We ran HSE06 on AlCMo₃N in P3̄m1 (in the unit cell of Ti₃AlCN) and found that its calculated band-gap energy is 0.00 eV.
When MgSnTe2 in R-3m (at 2 GPa) is calculated with HSE06, the calculated band-gap energy is 0.00 eV.
When GaAg3 in P-6m2 (on the lattice of AuAg3) is calculated with PBEsol, the calculated band-gap energy is 0.00 eV.
As measured, PtS (tetragonal, B17, P42/mmc) at ambient pressure has an optical gap of 0.8 eV (polycrystal). We ran HSE06 on tetragonal PtS (external pressure of 9 GPa) and found that its calculated band-gap energy is 1.60 eV.
We ran PBEsol on Ge₂NiSiSr in Fmm2 and found that its calculated band-gap energy is 0.00 eV.
When Ni₃W in I4/mmm (external pressure of 5 GPa) is calculated with PBEsol, the calculated band-gap energy is 0.00 eV.
Experiment gives MgZn2O3 (alloy, P63mc) a band gap of 3.99 eV (film, optical transmission). We ran r2SCAN on MgZn2O3 in I4/mmm (+0.8% biaxial strain in the (001) plane) and found that its calculated band-gap energy is 2.23 eV.
When N₉Sb in R3̄ (external pressure of 8 GPa) is calculated with GW (G0W0@PBEsol), the calculated band-gap energy is 3.30 eV.
We ran HSE06 on HgMgO₆Zn₄ in C2 and found that its calculated band-gap energy is 1.63 eV.
We ran PBEsol+DMFT on GeRu₂SiY in I4mm (+1% biaxial strain parallel to (001)) and found that its calculated band-gap energy is 0.00 eV.
We ran HSE06 on GeSY₂ in I4̄2d and found that its calculated band-gap energy is 0.69 eV.
We ran HSE06 on BaBr₄Cl₄Sr₃ in I4mm and found that its calculated band-gap energy is 5.42 eV.
When Ga₃LaPd in I4mm is calculated with HSE06, the calculated band-gap energy is 0.00 eV.
Measurements on CaS (Fm-3m) find a band gap of 4.4 eV (indirect). When CaS in P6₃/mmc is calculated with r2SCAN, the calculated band-gap energy is 3.03 eV.
In experiments on MoSe2 (R3m), the optical gap is 1.54 eV (nanostructure, 1 layer, photoluminescence). We ran HSE06+D3 on 3R-MoSe₂ (ε_[11̄00] = +0.5%, uniaxial) and found that its calculated band-gap energy is 1.45 eV.
When Cu₃Ir₄Sn₂ in P3̄m1 is calculated with r2SCAN+SOC, the calculated band-gap energy is 0.00 eV.